First-principles data

Crystal  Symmetry  System  Method  Remark  Result  measured
tetragonal spinel ZnV₂O₄  -  -  DFT-PBE  -  density of states within about 0.4 eV of the Fermi level 0.625 states/eV per atom; largest spin moment on one atom 1.340 μB  ordered moment 0.65 μB (for V, 1.8 K, neutron powder diffraction)
ScInN2  P4/mmm  -  DFT-PBE  -  lowest optical phonon at the zone centre (negative if imaginary) 145.3 cm⁻¹  -
Cs2AgAuI3Cl3  Amm2  Amm2 order with 33% unlike pairs  DFT (r2SCAN)  doubtful: it includes the strain energy of another functional's geometry  energy relative to the Fmm2 order -5.171 meV/atom  -
GeSi2C3  P3m1  -  rVV10  -  calculated band gap 0.00 eV  -
alpha-Ta2C  P-3m1  -2% biaxial strain in the (0001) plane  SevenNet-0 (machine-learned potential)  -  energy relative to the unstrained cell 11.98 meV/atom; mean in-plane stress, positive in tension -6.748 GPa  -
ordered AsSbSe₀.₅Te₂.₅  Pm, no. 6  +0.5% biaxial strain parallel to (001)  PBE+D3(BJ)  -  volume 28.5 Å³ per atom  -
rubidium hexachlorostannate  P4/mnc, no. 128  -  DFT (LDA)  doubtful: it includes the strain energy of another functional's geometry  formation energy -1.86 eV per atom  Rb2SnCl6 (Fm-3m): formation enthalpy -1529 kJ/mol (single crystal, 298 K)
PbSnO3  P4mm  on the lattice of PbTiO3  GLLB-SC  -  hole mass (harmonic mean over directions) 0.784 m_e  -
ZrVS₄  P6̄m2, no. 187  +1% equibiaxial strain in (0001), other strain components zero  PBE+D3(BJ)  -  density of states within about 0.2 eV of the Fermi level 0.344 states/eV per atom; spin polarisation near the Fermi level -49.97 %; largest spin moment on one atom 0.751 μB; energy relative to the unstrained cell 2.376 meV/atom; mean in-plane stress, positive in tension 1.952 GPa  -
Ta₅N₆  P6₃/mcm, no. 193  +2% equibiaxial strain in (0001), other strain components zero  DFT-PBEsol  -  mean distance to the nearest neighbour 2.162 Å; shortest distance from N to its first shell of neighbours 2.148 Å; longest distance from N to its first shell of neighbours 2.205 Å  -
Ge2BiSbTe5  P1  -  revPBE  -  calculated band gap 0.00 eV  -
LuSmTe₂  R3̄m, no. 166  -  PET-OMat-S (machine-learned potential)  -  lowest optical phonon at the zone centre (negative if imaginary) 54.01 cm⁻¹  -
LiAuSn₂  P3̄m1, no. 164  uniaxial strain ε = -1% along [0001]  DFT (r2SCAN)  -  density of states within about 0.2 eV of the Fermi level 0.333 states/eV per atom; mean Fermi velocity 10.13 10⁵ m/s  -
Sc₄YAlN₆  C2, no. 5  -  DFT (r2SCAN)  -  hole mass (harmonic mean over directions) 0.395 m_e  -
MgZnO2  R3m  at 3 GPa  DFT-PBE  without LO-TO splitting  highest zone-center phonon 545 cm⁻¹  -
zinc silicon nitride  P6̄m2, no. 187  -  PBE+D2  -  density of states within about 0.2 eV of the Fermi level 0.273 states/eV per atom; mean Fermi velocity 5.090 10⁵ m/s  -